First-principles data

Task: estimate the PBE+D3 result for ZnTe.
Answer: theoretical bandgap energy 1.2 eV
As measured, it has a band gap of 2.26 eV (cubic, 300 K).

Q: What does PBE0 give for In4Sb3As in P-43m?
A: The theoretical bandgap energy is 0.0 eV.

Q: What does DFT (LDA) give for cubic K₃Ba in Fm-3m?
A: The theoretical bandgap energy is 0.0 eV.

Task: estimate the RPBE result for a tetragonal ZrO₂(100) slab (7.2 Å film).
Answer: theoretical bandgap energy 3.3 eV
Measurements on bulk ZrO2 (tetragonal, P42/nmc) find a band gap of 5.8 eV.

Q: What does optB86b-vdW give for an orthorhombic TiNiGeV(100) slab in Pmn2₁ (4.2 Å film)?
A: The theoretical bandgap energy is 0.0 eV.

Q: What does WC give for a cubic V₄GaS₈(001) slab (14.4 Å film)?
A: The theoretical bandgap energy is 0.0 eV.
In experiments on bulk V4GaS8 (F-43m), the band gap is 0.2 eV (single crystal, 300 K, extrapolation of the optical conductivity edge).

Task: estimate the DFT-HSE06 result for Sc2InGaO6 in R3.
Answer: theoretical bandgap energy 4.9 eV

Q: What does DFT-PBE give for galena (PbS)?
A: The theoretical bandgap energy is 0.5 eV.
Experimentally, it has a band gap of 0.41 eV (cubic, 298 K).

Task: estimate the HSEsol result for a two-dimensional structure of BiSbBr₆.
Answer: theoretical bandgap energy 3.2 eV

Task: estimate the PBE+D3(BJ) result for BiVC2 in P63mc (remark: doubtful: the gap is so narrow that the bands may be crossed or inverted).
Answer: theoretical bandgap energy 0.0 eV

Task: estimate the DFT-r2SCAN result for an α-ZrSi(100) slab in Pnma (13.9 Å film).
Answer: theoretical bandgap energy 0.0 eV
When bulk ZrSi (B27, Pnma) is measured, the band gap is 0 eV (metallic, no gap).

Task: estimate the DFT-HSE06 result for chalcopyrite LiInTe₂.
Answer: theoretical bandgap energy 2.1 eV
In experiments on it, the band gap is 1.5 eV (tetragonal, direct).

Task: estimate the r2SCANh result for zinc-blende ScN.
Answer: theoretical bandgap energy 3.5 eV
As measured, ScN (Fm-3m) has a band gap of 0.9 eV.

Task: estimate the PBE0@PBE result for a trigonal Ga₂AlN₃(11-20) slab in P3m1 (9.5 Å film).
Answer: theoretical bandgap energy 3.8 eV
When Ga2AlN3 (alloy, P63mc) is measured, the band gap is 4.09 eV (film, photoluminescence peak).

Q: What does HSE03 give for a two-dimensional structure of rhombohedral SnBiSbTe₄ in R3m (2 layers)?
A: The theoretical bandgap energy is 0.6 eV.

Q: What does revPBE give for tetragonal SrTiO3 in I4/mcm?
A: The theoretical bandgap energy is 2.0 eV.
Experimentally, it has a band gap of 3.26 eV (perovskite, single crystal, 3 K, optical absorption).

Q: What does HSE06@PBE give for trigonal K₂O in P-3?
A: The theoretical bandgap energy is 3.2 eV.

Q: What does HSEsol give for ceria (CeO2) in Fm-3m?
A: The theoretical bandgap energy is 3.4 eV.
Measurements on it find a band gap of 3.2 eV (bulk).

Task: estimate the DFT-PBE result for a film, in (100) orientation, of Y₃Au₂ (about 8 Å thick).
Answer: theoretical bandgap energy 0.0 eV

Q: What does DFT-PBEsol give for a tetragonal HfSi₄C₅(100) slab in I-4 (14.1 Å film) (remark: doubtful: the gap is so narrow that the bands may be crossed or inverted)?
A: The theoretical bandgap energy is 0.1 eV.

Q: What does rev-vdW-DF2 give for a tetragonal CuO(101) slab in P4₂/mmc (10.2 Å film)?
A: The theoretical bandgap energy is 0.0 eV.

Q: What does DFT-r2SCAN give for a two-dimensional structure of V₂F₃Br₃?
A: The theoretical bandgap energy is 0.0 eV.

Q: What does HSE06@PBE give for Na3OBr in Pm-3m?
A: The theoretical bandgap energy is 3.5 eV.

Task: estimate the DFT-r2SCAN result for monoclinic ordered Mg₀.₈Zn₀.₂S in C2/m.
Answer: theoretical bandgap energy 2.4 eV

Task: estimate the HSEsol result for an orthorhombic SnPb₂S₃(001) slab in Immm (12.4 Å film).
Answer: theoretical bandgap energy 1.0 eV

Task: estimate the DFT-PBE result for an orthorhombic Ta₂VSi₆(001) slab in C222 (6.5 Å film).
Answer: theoretical bandgap energy 0.0 eV

Q: What does DFT-HSE06 give for monoclinic K₄AgAuP₂ in C2/m?
A: The theoretical bandgap energy is 1.7 eV.

Q: What does r2SCAN+SOC give for hexagonal LaThRu₆B₄ in P6/mmm?
A: The theoretical bandgap energy is 0.0 eV.

Task: estimate the DFT-r2SCAN result for monoclinic ordered TiSi₀.₅Ge₀.₅ in C2/m.
Answer: theoretical bandgap energy 0.0 eV

Task: estimate the DFT-PBEsol result for monoclinic ordered Cd₀.₂Mg₀.₄Zn₀.₄Te in Pm.
Answer: theoretical bandgap energy 1.2 eV

Task: estimate the DFT-PBEsol result for orthorhombic ordered AlSb₀.₅As₀.₅ in Pmn2₁.
Answer: theoretical bandgap energy 0.7 eV

Q: What does HSE06@PBE give for hexagonal InTe in P-6m2?
A: The theoretical bandgap energy is 0.7 eV.
When InTe (I4/mcm) is measured, the band gap is 0.22 eV (polycrystal, optical absorption).